compound	symmetry	system	observed	method	remark	result
CaCuAsF	P4/nmm	+1% uniaxial strain along [100]	-	GGA-PBEsol	-	calculated bandgap 0.00 eV
Ir3Fe3Pd	Cmcm	at 9 GPa	-	r2SCAN meta-GGA	-	calculated bandgap 0.00 eV
CsCuBr3	I4/mmm	+0.8% uniaxial strain along [001]	unstrained CsCuBr3 (C2221): volume 30.98 Å³/atom (diffraction)	MACE-MPA-0 (machine-learned potential)	-	mean atomic volume 33.2 Å³ per atom
BaNbAs2O8	P-3m1	-	-	GGA-PBEsol	-	mean atomic volume 16.1 Å³ per atom
ZnSnBi2	Fm-3m	-	-	MACE-MPA-0 (machine-learned potential)	-	enthalpy of formation 0.16 eV/atom
Sr2LuNbO6	C2/m	-	-	HSE06 hybrid DFT	-	crystallographic density D_x 6.471 g/cm^3; average nearest-neighbour interatomic distance 2.110 Å; unit-cell edge length a 9.994 Å; unit-cell parameter b 5.809 Å; c 5.831 Å; lattice angle β of the conventional cell 125.2 °
Rh5Ni	Cmmm	-	-	r2SCAN meta-GGA	-	Debye temperature from elastic wave velocities 472.7 K
RhPdNi2Ge2	P4mm	-	-	RPA@r2SCAN	-	enthalpy of formation -0.43 eV/atom
Hg4Zn2S3Te3	P3m1	-	-	DFT-LDA	doubtful: it includes the strain energy of another functional's geometry	enthalpy of formation -0.31 eV/atom
α-lead monoxide	-	+2% uniaxial strain along [100], other dimensions held	-	r2SCAN+rVV10	-	elastic strain energy 1.817 meV atom⁻¹; uniaxial stress (+ tensile, − compressive) 1.444 GPa
Zn2GePbP4	I-4	-	-	AK13	-	calculated smallest valence-to-conduction band gap at the same k-point 1.080 eV
Li2MgSiS4	I-4	+2% biaxial strain in the (001) plane, other dimensions held	-	r2SCAN meta-GGA	doubtful	harmonic mean of the directional hole effective masses 1.406 m_0
27H-silicon carbide	-	-0.5% biaxial strain in the (0001) plane	unstrained SiC (3C, F-43m): smallest direct gap 6.0 eV (298 K)	GGA-PBEsol	-	calculated smallest valence-to-conduction band gap at the same k-point 2.961 eV
FeCo3	P4/mmm	-	-	r2SCAN meta-GGA	-	enthalpy of formation -0.13 eV/atom
Sr2ZrTiO6	Fm-3m	-	-	HSE06+BSE	-	lowest direct exciton binding energy 0.579 eV; real part of the complex refractive index at 589 nm with excitonic effects 2.280
ordered TaWS3.5Te0.5	P3m1	-	-	revTPSS	-	calculated bandgap 0.00 eV
RhNiPd4	Amm2	-	-	PET-OMat-S (machine-learned potential)	-	enthalpy of formation 0.08 eV/atom
ordered InAs0.2Sb0.8	R3m	-	-	PET-MAD-S 1.6 (machine-learned potential)	-	lowest optical phonon frequency at Γ (imaginary shown as negative) 27.15 cm^-1
Ba2FePbS6	P4/mmm	-	-	HSE06 hybrid DFT	-	calculated bandgap 0.00 eV
NaCuI6	P-1	on the lattice of NaAuI6	-	PBEsol+DMFT	-	max. long-lived d moment (PM state) 0.002 μB; largest instantaneous d-electron local moment 0.340 μB
NiCu	Pm-3m	-	-	optB86b-vdW	-	mean atomic volume 11.1 Å³ per atom
Ag3Cu4	I4/mmm	-	-	PET-OMat-S (machine-learned potential)	-	elastic constant C44 53.03 GPa; isotropic Poisson ratio (VRH) 0.387; longitudinal sound velocity v_l (polycrystalline) 3.929 km s⁻¹; polycrystalline transverse sound velocity 1.690 km s⁻¹; Debye temperature from elastic wave velocities 233.8 K
TeO2 (tellurium dioxide)	Ima2	+4.5% shear strain between [001] and [100]	unstrained TeO2 (alpha-TeO2 (paratellurite), P41212): smallest direct gap 3.79 eV (powder, diffuse reflectance spectroscopy)	HSE06 hybrid DFT	-	calculated smallest valence-to-conduction band gap at the same k-point 4.036 eV
PdCoIn4	P4/mmm	-	-	r2SCAN meta-GGA	-	enthalpy of formation -0.18 eV/atom